DFT results

According to GGA-PBEsol, SnPbSi2Ge4 in P3m1, No. 156 (2/2 SL) has a formation energy of 0.2 eV atom⁻¹. When SrTiO3 (Pm-3m) is measured, the volume is 11.85 Å³/atom (diffraction). According to SevenNet-l3i5 (machine-learned potential), cubic SrTiO3 in Pm-3m has a cell volume per atom of 12 Å³/atom. At the HSE06@PBE level, HgZnSiSe2S2 in P-4, No. 81 (2/2 SL) shows a computed electronic band gap of 2.0 eV. At the GGA-PBEsol level, PbGePAs in Cm, No. 8 shows an average nearest-neighbor distance around Pb (CN = 5) of 2.863 Å. At the LDA level, MoWGe2Si2 in P4mm, No. 99 (1/1 SL) shows a cell volume per atom of 14 Å³/atom. At the r2SCAN+D3(BJ) level, an ultrathin sheet of SnSSe (2L, θ = 180°, Se atop Sn) (remark: doubtful) shows an EA of 5.7 eV. At the GGA-PBEsol level, FeSeS in Pmn21 shows a harmonic average of the effective mass of holes over crystal directions of 0.750 m_e. At the HSE03 level, a sheet of GaS shows an EA of 3.6 eV.